NaBaTa2O6 (Fm-3m), pH: 7
functional: a Pourbaix diagram (r2SCAN, with tabulated energies of ions and oxides)
driving force to decompose in water at pH 7 and 1.23 V: 0.32 eV per atom
share of its atoms other than O and H that dissolve or leave as gas at pH 7 and 1.23 V: 50 %
volume of the solids with oxygen that it turns into at pH 7 and 1.23 V, over its own: 0.6

BaLaCoPdO₆ (R3̄, no. 148), pH: 7
functional: a Pourbaix diagram (r2SCAN+U, with tabulated energies of ions and oxides)
driving force to decompose in water at pH 7 and 1.23 V: 0.21 eV per atom
share of its atoms other than O and H that dissolve or leave as gas at pH 7 and 1.23 V: 50 %
volume of the solids with oxygen that it turns into at pH 7 and 1.23 V, over its own: 0.4

CsFeO2 (I-42d), pH: 7
functional: a Pourbaix diagram (r2SCAN+U, with tabulated energies of ions and oxides)
driving force to decompose in water at pH 7 and 1.23 V: 0.37 eV per atom
share of its atoms other than O and H that dissolve or leave as gas at pH 7 and 1.23 V: 50 %
volume of the solids with oxygen that it turns into at pH 7 and 1.23 V, over its own: 0.3

YMn₄Ga₂Ge₂ (I4/mmm, no. 139), pH: 7
functional: a Pourbaix diagram (r2SCAN+rVV10, with tabulated energies of ions and oxides)
driving force to decompose in water at pH 7 and 1.23 V: 5.23 eV per atom
share of its atoms other than O and H that dissolve or leave as gas at pH 7 and 1.23 V: 22 %
volume of the solids with oxygen that it turns into at pH 7 and 1.23 V, over its own: 1.4

pyrite-type magnesium peroxide, pH: 7
functional: a Pourbaix diagram (r2SCAN, with tabulated energies of ions and oxides)
driving force to decompose in water at pH 7 and 1.23 V: 0.42 eV per atom
share of its atoms other than O and H that dissolve or leave as gas at pH 7 and 1.23 V: 100 %
volume of the solids with oxygen that it turns into at pH 7 and 1.23 V, over its own: 0.0

MgSO₃·5H₂O (P1, no. 1), pH: 7
functional: a Pourbaix diagram (r2SCAN+rVV10, with tabulated energies of ions and oxides)
driving force to decompose in water at pH 7 and 1.23 V: 0.15 eV per atom
share of its atoms other than O and H that dissolve or leave as gas at pH 7 and 1.23 V: 100 %
volume of the solids with oxygen that it turns into at pH 7 and 1.23 V, over its own: 0.0

iron(III) oxide (Fe₂O₃) (P1̄, no. 2), pH: 7
functional: a Pourbaix diagram (r2SCAN+U, with tabulated energies of ions and oxides)
driving force to decompose in water at pH 7 and 1.23 V: 0.00 eV per atom
share of its atoms other than O and H that dissolve or leave as gas at pH 7 and 1.23 V: 0.0 %
volume of the solids with oxygen that it turns into at pH 7 and 1.23 V, over its own: 0.0

lithium beryllium silicate (Li₂BeSiO₄) (Pmn2₁, no. 31), pH: 7
functional: a Pourbaix diagram (r2SCAN, with tabulated energies of ions and oxides)
driving force to decompose in water at pH 7 and 1.23 V: 0.17 eV per atom
share of its atoms other than O and H that dissolve or leave as gas at pH 7 and 1.23 V: 62 %
volume of the solids with oxygen that it turns into at pH 7 and 1.23 V, over its own: 0.5